Calculated properties

LiTiTe₂ [P3̄m1], at the lattice parameters of LiScTe₂ / r²SCAN / total magnetic moment per atom: 0.2 μB per atom
Ba₂V₂Se₂OF₂ [I4/mmm] / BEEF-vdW (remark: not the ground state) / total magnetic moment per atom: 0.6 μB per atom
Heusler NbCo₂Al, [001], [110] shear strain component = +1.5% / PBEsol+SOC / total magnetic moment per atom: 0.5 μB per atom; vs experiment: unstrained NbCo2Al (Fm-3m): saturation moment per atom = 0.338 μB (at 4.2 or 5 K)
CoSn [P2₁/m], at the lattice parameters of AuSn / r²SCAN+rVV10 / total magnetic moment per atom: 0.9 μB per atom
cubic BaFeO₃, external pressure of 1.5 GPa / HSE / total magnetic moment per atom: 0.8 μB per atom; vs experiment: BaFeO3 (cubic perovskite, Pm-3m) at ambient pressure: saturation moment per atom = 0.7 μB (powder, in a saturating field, magnetisation)
Y₃FeZn₂ [P4/mmm] / DFT-LDA / total magnetic moment per atom: 0.2 μB per atom
NaLi2MoF6 [R-3] / HSE / total magnetic moment per atom: 0.3 μB per atom
Li₂ReCl₆ [R3̄] / optB86b-vdW / total magnetic moment per atom: 0.3 μB per atom
BaCoIrCu [Cm] / HISS / total magnetic moment per atom: 0.7 μB per atom
V₃Au₂ [I4/mmm], at the lattice parameters of Ta₃Au₂ / r²SCAN (remark: doubtful) / total magnetic moment per atom: 0.3 μB per atom
Mn₄RhAu₃ [I4/mmm] / PBEsol+SOC (remark: not the ground state) / total magnetic moment per atom: 2.1 μB per atom
EuBi₂O₄I [P4/mmm] / LDA+U / total magnetic moment per atom: 0.8 μB per atom